DFT results

CuPtCo (P3m1, #156)
functional: MACE-MPA-0 (machine-learned potential)
remark: not the ground state
bulk modulus: 184 GPa

cubic perovskite CdCsBr3
functional: DFT-PBEsol
bulk modulus: 30 GPa

C15 HfZn2 (Fd-3m)
functional: SevenNet-0 (machine-learned potential)
bulk modulus: 115 GPa

cubic perovskite BiKO3, under 2 GPa pressure
functional: MACE-MPA-0 (machine-learned potential)
bulk modulus: 84 GPa

PbCsClI2 (Pmmm, #47)
functional: DFT-PBE
bulk modulus: 15 GPa

SnSi2C3 (I-4m2, #119)
functional: DFT (LDA)
bulk modulus: 198 GPa

Ti2NBr (P-6m2, #187)
functional: DFT-PBE
bulk modulus: 124 GPa

AlGa3In2Sb6 (Cm, #8)
functional: PET-MAD-S 1.6 (machine-learned potential)
bulk modulus: 46 GPa

Ag4LaCaGe4 (C2/m, #12)
functional: PET-OMAD-S (machine-learned potential)
bulk modulus: 79 GPa

ZnSnTe2 (Cm, #8)
functional: DFT-PBE
bulk modulus: 34 GPa

ZnIn2GeO6 (P-6m2)
functional: DFT-PBE
bulk modulus: 124 GPa

Li4AsH (I4_1/a, #88)
functional: PBE+D3
bulk modulus: 32 GPa

Bi4CrMo (C2, #5)
functional: PET-OMat-S (machine-learned potential)
bulk modulus: 56 GPa

SnAl (P-6m2, #187)
functional: DFT-PBE
bulk modulus: 48 GPa

Al3Sc2CuO8 (P1, #1)
functional: MACE-MPA-0 (machine-learned potential)
remark: doubtful
bulk modulus: 166 GPa

SiGe (I-4m2, #119)
functional: DFT-PBE
bulk modulus: 75 GPa

Al2NP (R3m, #160)
functional: DFT-PBEsol
bulk modulus: 113 GPa

PtPdSi2 (Pmn21)
functional: MACE-MPA-0 (machine-learned potential)
bulk modulus: 166 GPa

NiIr11 (P-6m2, #187)
functional: PET-OMat-S (machine-learned potential)
bulk modulus: 323 GPa

GaIn2Sb3 (P3m1, #156)
functional: PET-MAD-S 1.6 (machine-learned potential)
bulk modulus: 44 GPa

zinc-blende ZnS
functional: revPBE
bulk modulus: 64 GPa
experiment: bulk modulus 77.1 GPa (cubic)

CdPb5Te6 (C2/m, #12)
functional: PET-MAD-S 1.6 (machine-learned potential)
bulk modulus: 39 GPa

rock-salt ZrN
functional: DFT-PBE
bulk modulus: 250 GPa
experiment: bulk modulus 216 GPa (single crystal, from measured single-crystal elastic constants)

CsCl-type CsI (Pm-3m, #221)
functional: DFT (r2SCAN)
bulk modulus: 12 GPa
experiment: bulk modulus 12.9 GPa (CsCl structure, 298 K, from single-crystal elastic constants)

Al6GaPAs6 (Cm, #8)
functional: PET-MAD-S 1.6 (machine-learned potential)
bulk modulus: 69 GPa

ZrHf2C2N (P3m1, #156)
functional: PET-OMat-S (machine-learned potential)
bulk modulus: 236 GPa

WMoS2Se2 (P-6m2)
functional: MACE-MPA-0+D3(BJ) (machine-learned potential)
bulk modulus: 54 GPa

GaBP2 (P-4m2, #115)
functional: DFT (LDA)
bulk modulus: 122 GPa

Al7GaAg4 (R3m, #160)
functional: MACE-MPA-0 (machine-learned potential)
bulk modulus: 71 GPa

fcc Re
functional: DFT-PBE
bulk modulus: 372 GPa
experiment: Re (P63/mmc): bulk modulus 372 GPa (298 K, isothermal)

yellow TlI
functional: r2SCAN+rVV10
bulk modulus: 19 GPa
experiment: bulk modulus 17.1 GPa

Zr2HfN3 (C2/c, #15)
functional: SevenNet-l3i5 (machine-learned potential)
bulk modulus: 250 GPa